In4Sb3As in Pm-3m / GGA-PBEsol / density of states within about 0.4 eV of the Fermi level: 0.564 states/eV per atom / highest zone-centre vibration of the computed cell: 145.0 cm⁻¹
Ti4RhAu7 in #12 / PET-OMat-S (machine-learned potential) / shear modulus (Hill average): 36.27 GPa / Young's modulus (Hill average): 100.5 GPa / highest zone-centre vibration of the computed cell: 232.6 cm⁻¹ / energy of mixing from TiRh2 and TiAu2 in the Cmmm structure: 16.77 meV/atom / Poisson's ratio (Hill average): 0.385 / longitudinal speed of sound in a polycrystal: 3.771 km/s
Ti3N in #65, in the Ti3O lattice / r²SCAN / lowest optical phonon at the zone centre (negative if imaginary): 188.9 cm⁻¹ / electron-phonon coupling constant λ: 0.338 / electrons' mean free path at 300 K: 5.513 nm
Ni3In2Ag in #191 / HISS / density of states within about 0.2 eV of the Fermi level: 0.411 states/eV per atom
Ga4Te2SeS in #160 / PET-MAD-S 1.6+D3(BJ) (machine-learned potential) / bulk modulus: 29 GPa
ZrO2 in #137, ε_[001] = -1%, uniaxial / GGA-PBEsol / lowest optical phonon at the zone centre (negative if imaginary): 125.2 cm⁻¹ / mean lattice thermal conductivity at 300 K: 6.143 W/(m K) / lattice thermal conductivity across the c axis at 300 K: 6.840 W/(m K) / lattice thermal conductivity along the c axis at 300 K: 4.750 W/(m K) / mean lattice thermal conductivity at 300 K with a single isotope of each element: 6.167 W/(m K); vs observed: unstrained ZrO2 (tetragonal, P42/nmc): thermal conductivity = 3 W/(m K) (ceramic, yttria-stabilised (Y-TZP)), thermal conductivity = 2.5 W/(m K) (ceramic, 293 K, Y2O3-stabilised (Y-TZP))
4H-SnS2 in P63mc, +5.4% shear strain between [0001] and [1-100] / r2SCAN+D3(BJ) (remark: without LO-TO splitting) / top optical phonon: 363 cm-1; vs observed: unstrained SnS2 (P-3m1): highest zone-centre phonon = 339 cm⁻¹ (single crystal, room-temperature far-infrared reflectivity)
NbTi3C2N2 in #139 / HSE / volume: 9.9 Å³/atom